Computed values

compound	space group	functional	remark	result	lab value
wolframite-type MgMoO4	-	HSE06	-	calculated band gap 3.94 eV	MgMoO4 (C2/m): band gap 4.97 eV (single crystal, optical absorption edge)
SnNb2O6	C2/c	HSEsol	-	calculated smallest direct gap 2.60 eV; calculated band gap with SOC 2.48 eV; mass density 5.86 g/cm3; energy above the lowest-energy combination of other phases -21 meV atom⁻¹	band gap 2.4 eV
FeRu3O8	Immm	r2SCAN	-	formation energy per atom -1.27 eV per atom	-
Ca3Bi2Te6	R-3m	HSE06	without spin-orbit coupling	calculated band gap 1.22 eV	-